Simulation summary

Q: What does PBEsol give for SnGeSi5C5 (space group Cm) (under biaxial strain of -1% in the (001) plane)?
A: The V/N is 16.5 Å3/atom.

Task: estimate the GFN1-xTB (tight binding) result for α-Si3N4 (under biaxial strain of +1.6% in the (10-10) plane) (remark: doubtful).
Answer: hole effective mass mh* harmonically averaged over directions 3.428 mₑ

Task: estimate the PBE result for NaAgCl2 (space group P4/mmm) (+0.8% biaxial strain in the (110) plane).
Answer: E_strain 0.479 meV per atom and avg. in-plane stress (+ = tension) 0.411 GPa

Task: estimate the PET-MAD-S 1.6+D3(BJ) (machine-learned potential) result for NaLiTiMoO6 (space group R3).
Answer: V/N 10.7 Å3/atom

Q: What does PBEsol give for Hf2W (space group Cmmm)?
A: The V/N is 18.9 Å3/atom.

Task: estimate the PBE result for AlTaO4 (space group P-4m2) (at 4.5 GPa).
Answer: V/N 9.8 Å3/atom
In the lab, AlTaO4 (C2/m) at ambient pressure shows a volume of 11.73 Å³/atom (diffraction).

Q: What does PBE give for a sheet of NbSe2 (uniaxial strain εyy = +1.5%, y in-plane and ⊥ shortest lattice vector)?
A: The computed band gap is 0.00 eV.

Q: What does r2SCAN+rVV10 give for CaCdZn10 (space group P6/mmm)?
A: The V/N is 16.6 Å3/atom.

Task: estimate the PBE result for RuMo (space group R-3m).
Answer: density of states N(E) averaged over approximately EF ± 0.2 eV 1.053 states/eV per atom

Q: What does BLYP give for WC-type HfN?
A: The V/N is 12.5 Å3/atom.
In experiments on HfN (Fm-3m), the volume is 11.53 Å³/atom (diffraction).

Task: estimate the GFN1-xTB (tight binding) result for ReMo3S8 (space group P-6m2) (remark: doubtful: it relaxed to a cell whose proportions differ from the given one's by over 8%).
Answer: density of states N(E) averaged over approximately EF ± 0.4 eV 0.209 states/eV per atom, Voigt–Reuss–Hill shear modulus 18.82 GPa, isotropic Young's modulus in the Voigt–Reuss–Hill (VRH) scheme 50.55 GPa, elastic modulus C11 134.9 GPa, elastic modulus C12 61.34 GPa and elastic modulus C13 11.93 GPa

Task: estimate the SCAN result for Ge5Si7 (space group P3m1) (remark: doubtful: it includes the strain energy of another functional's geometry).
Answer: heat of formation 0.04 eV/atom